DFT results

Task: estimate the BEEF-vdW result for CaCd3 [Pm-3m, No. 221] (compare: structure).
Answer: E_f (BEEF-vdW) -0.256 eV atom⁻¹, BEEF-vdW ensemble standard deviation of the formation energy 0.067 eV atom⁻¹, ensemble standard deviation of the energy relative to the lower-energy structure reported in its trial 34 meV atom⁻¹ and fraction of the ensemble placing it below the lower-energy structure in its trial report 33 %
In experiments on CaCd3 (phase not stated), the formation enthalpy is -126 kJ/mol, or -0.3265 eV/atom.

Task: estimate the DFT (r2SCAN) result for Ca2Hg2Po [P-3m1, No. 164].
Answer: net spin moment 0.00 μB per atom

Task: estimate the r2SCAN+rVV10 result for LaAgSb2 [P4/nmm].
Answer: maximum plasma frequency over all directions 5.30 eV and intermediate plasma frequency ωp normalized to the smallest ωp 5.2

Q: What does DFT (r2SCAN) give for Na2Hg3SnBi4 [Cm, No. 8]?
A: The mass density is 8.29 g/cm^3, the formation energy with respect to competing phases is 90 meV atom⁻¹, the cohesive energy (E_coh) is 1.67 eV atom⁻¹ and the D(EF) is 0.16 per eV per atom.

Q: What does r2SCAN+D4 give for AsSeI [P2_1/c, No. 14]?
A: The average volume per atom is 30.9 Å³/atom.
Measurements on AsSeI (P21/c) find a volume of 30.09 Å³/atom (diffraction).

Task: estimate the DFT (PBEsol) result for AuTl2As [P6_3/mmc, No. 194].
Answer: average volume per atom 26.7 Å³/atom

Q: What does DFT (r2SCAN) give for BaS2 [C2/c, No. 15]?
A: The electron band mass is 0.52 m₀.

Task: estimate the DFT (r2SCAN) result for YCu5Sn [Pnma, No. 62].
Answer: average volume per atom 15.2 Å³/atom

Q: What does HSE06 with spin-orbit coupling give for Li(NH3)I [Cmc2_1, No. 36]?
A: The HSE06 spin splitting at the conduction band minimum is 0.000 meV, the energy gap Eg from the HSE06 hybrid functional with spin–orbit interaction is 4.91 eV, the fraction of the valence-band-edge spin texture along a single axis (HSE06) is 100 %, the HSE06 spin splitting at the valence band maximum is 2 meV, the Rashba parameter at the conduction band minimum (HSE06) is 0.01 eV Å and the Rashba spin-orbit coupling parameter at the top of the valence band in HSE06 is 0.11 eV Å.

Q: What does DFT (r2SCAN) give for Nb3Ru [Fm-3m, No. 225]?
A: The net spin moment is 0.00 μB per atom.

Q: What does DFT (PBEsol) give for Ni5InP [P4/mmm, No. 123]?
A: The lowest principal resistivity ρ_min at 300 K (phonon scattering only) is 8.70 μΩ cm, the ρ_max/ρ_min over crystal directions is 1.57, the electron-phonon resistivity at 77 K in the Ziman approximation is 1.63 μΩ cm, the phonon-limited TCR at 300 K is 0.372 % per K, the τ_Drude(300 K) is 46.4 fs and the PBEsol plasma energy is 3.03 eV.

Q: What does hybrid DFT (HSE06) give for ZrH2O [P6_3/mmc, No. 194]?
A: The theoretical energy gap is 0.00 eV.

Q: What does DFT (r2SCAN) give for CsInMo2O8 [P-3]?
A: The mass density is 4.00 g/cm^3, the formation energy with respect to competing phases is -32 meV atom⁻¹ and the cohesive energy (E_coh) is 5.24 eV atom⁻¹.

Task: estimate the anisotropic Eliashberg theory in PBEsol result for ThAu2Si2 [I4/mmm, No. 139].
Answer: superconducting critical temperature Tc (anisotropic Migdal–Eliashberg) 0.3 K

Task: estimate the hybrid DFT (HSE06) result for NaO2H [P2_1, No. 4].
Answer: average volume per atom 10.1 Å³/atom

Q: What does an optimally tuned hybrid (PBE-based) give for BaPbCl4 [I4_1/amd, No. 141]?
A: The optimally tuned αSR is 41.3 % and the mean-square spread of the Wannier orbital chosen for optimal tuning is 2.09 Å².

Task: estimate the DFT (r2SCAN) result for CaNi2P2 [I4/mmm, No. 139].
Answer: maximum phonon frequency ω_max at the Gamma point (no NAC) 359 1/cm, lowest optical phonon frequency 134 1/cm and rms vibrational wavenumber 236 1/cm

Task: estimate the DFT (r2SCAN) result for YRuPO [P4/nmm, No. 129] (wavelength: 633, thickness: 10).
Answer: minimum plasma energy over polarizations 0.61 eV, reflectance (633 nm) 40 %, localised surface plasmon Q factor (−ε1/ε2) for 633 nm light 0.00, lightness L* 70, redness (a*) -1 and b* 0.00

Q: What does r2SCAN+rVV10, from the optical spectrum give for CaPtN [Amm2, No. 38]?
A: The Drude plasma frequency is 5.47 eV.

Q: What does r2SCAN+rVV10 give for LuAP (LuAlO3)?
A: The net spin moment is 0.00 μB per atom.

Task: estimate the r2SCAN+rVV10 result for LuZn2 [Imma, No. 74].
Answer: mass density 9.28 g/cm^3, formation energy with respect to competing phases -42 meV atom⁻¹, cohesive energy (E_coh) 3.07 eV atom⁻¹ and D(EF) 0.44 per eV per atom

Task: estimate the anisotropic Eliashberg theory in PBEsol result for Ti3C2N [P6_3/mmc, No. 194].
Answer: superconducting critical temperature Tc (anisotropic Migdal–Eliashberg) 0.6 K

Q: What does DFT (r2SCAN) give for LiV3N4 [Cmmm, No. 65] (no spin)?
A: The average volume per atom is 8.3 Å³/atom.

Q: What does r2SCAN, for the best-conducting or the mean polarisation give for ThCr2Si2-type KNi2Se2 [I4/mmm, No. 139]?
A: The energy of the first plasmon for the polarisation of highest conductivity or averaged over polarisations is 2.85 eV.

Task: estimate the r2SCAN+rVV10 result for CsRbGeF4 [Pnma, No. 62].
Answer: theoretical energy gap 3.39 eV

Task: estimate the r2SCAN+rVV10 result for Zr6MnTe2 [P-62m, No. 189].
Answer: largest atomic magnetic moment 2.71 μB, magnetization 0.14 T, Fermi-level spin polarization magnitude 10 % and energy change from FM to the most stable non-FM ordering 30 meV per magnetic atom

Q: What does HSE06 with spin-orbit coupling give for Cs3Tl(TeO3)2 [Cm, No. 8]?
A: The fraction of the CBM spin texture along a single axis (HSE06) is 99 %, the HSE06 spin splitting at the conduction band minimum is 32 meV, the energy gap Eg from the HSE06 hybrid functional with spin–orbit interaction is 3.11 eV, the fraction of the valence-band-edge spin texture along a single axis (HSE06) is 57 %, the HSE06 spin splitting at the valence band maximum is 4 meV and the Rashba parameter at the conduction band minimum (HSE06) is 0.56 eV Å.

Q: What does DFT (r2SCAN) give for CsAuSe [Cmcm, No. 63]?
A: The formation energy from the elements is -0.89 eV atom⁻¹.

Task: estimate the hybrid DFT (HSE06) result for SeBr2Cl2 [I-42m, No. 121].
Answer: theoretical energy gap 3.27 eV

Q: What does DFT (r2SCAN) give for LaSc5Zn6 [P4/mmm, No. 123]?
A: The mass density is 5.33 g/cm^3, the formation energy with respect to competing phases is 15 meV atom⁻¹, the cohesive energy (E_coh) is 3.12 eV atom⁻¹ and the D(EF) is 0.84 per eV per atom.

Q: What does r2SCAN+rVV10 give for inverse perovskite LiBaH3?
A: The theoretical energy gap is 2.87 eV.

Q: What does r2SCAN+rVV10 give for NbAuAl [P63/mmc]?
A: The mass density is 10.59 g/cm^3, the formation energy with respect to competing phases is 10 meV atom⁻¹, the cohesive energy (E_coh) is 5.09 eV atom⁻¹ and the D(EF) is 0.58 per eV per atom.